Compound; Symmetry; Case; Method; Remark; Result; expt.
Ga₂Al₂AsSb₃; R3m; -1% isotropic strain within the (0001) plane; DFT (PBEsol); -; "length of lattice vector a 4.228 Å; unit cell dimension c 42.01 Å; mass density 4.854 g/cc; nearest-neighbor distance averaged over all atoms 2.571 Å; shortest bond length from As to its first coordination sphere 2.462 Å; maximum first-shell As–neighbour separation r_max 2.546 Å"; -
Ta₂CN; P3m1; -2% isotropic strain within the (0001) plane; MACE-MPA-0 (machine-learned potential); -; V/N 12.8 Å³ per atom; -
ScBiFe₂O₆; R3; spin-unpolarized; vdW-DF-cx; -; V/N 10.4 Å³ per atom; -
Fe₄Pd; R3̄m; -; DFT (PBEsol); doubtful: it includes the strain energy of another functional's geometry; formation energy 0.09 eV atom⁻¹; -
wurtzite GaN; -; +1.5% isotropic strain within the (0001) plane; GW (G₀W₀@PBE); -; calculated Eg 2.70 eV; unstrained GaN (P63mc): band gap = 3.36 eV (300 K, direct)
Zn₃SSeTe; P3m1; -; Stillinger-Weber (force field); -; B0 93 GPa; -
PdSeS; Pca2₁; +3% isotropic strain within the (010) plane; rev-vdW-DF2; doubtful; elastic strain energy 12.43 meV per atom; -
SnO2; P6222; -; DFT (PBE); -; V/N 23.2 Å³ per atom; SnO2 (P42/mnm): volume = 11.92 Å³/atom (diffraction)
PtH₄; I4₁md; +1% isotropic strain within the (001) plane; HSE06@PBE; -; calculated Eg 3.03 eV; -
ordered WS₁.₅Te₀.₅; Imm2; +2.4% biaxial strain in (010), no Poisson relaxation; PBE+D3(BJ); -; "nearest-neighbor distance averaged over all atoms 2.474 Å; shortest bond length from W to its first coordination sphere 2.406 Å; maximum first-shell W–neighbour separation r_max 2.728 Å"; -
CdSe; F4̄3m; cell parameters taken from CdS; PBE+D3(BJ); -; B0 85 GPa; unstrained CdSe (wurtzite, P63mc): bulk modulus = 53 GPa
HfNbTi₂O₈; Cmm2; -; MACE-MPA-0 (machine-learned potential); -; V/N 11.7 Å³ per atom; -
PtSSe; P3m1; -1% [11̄00] uniaxial strain; PBE+D3(BJ); -; "length of lattice vector a 3.651 Å; unit cell dimension c 18.96 Å; mass density 9.228 g/cc; nearest-neighbor distance averaged over all atoms 2.448 Å; shortest bond length from S to its first coordination sphere 2.409 Å; maximum first-shell S–neighbour separation r_max 2.428 Å"; -
Al₃BAs₄; P4̄3m; -; GW (G₀W₀@PBE); -; calculated Eg 1.07 eV; -
ordered Sc₀.₅Al₀.₅N; R3̄m; +2% [112̄0] uniaxial strain; r2SCAN meta-GGA; doubtful; effective mass of electrons 0.39 m0; -
Pt2NCl; P-4m2; +1.6% biaxial strain in the (001) plane; LAK; without LO-TO splitting; highest optical phonon frequency at Γ 696 1/cm; -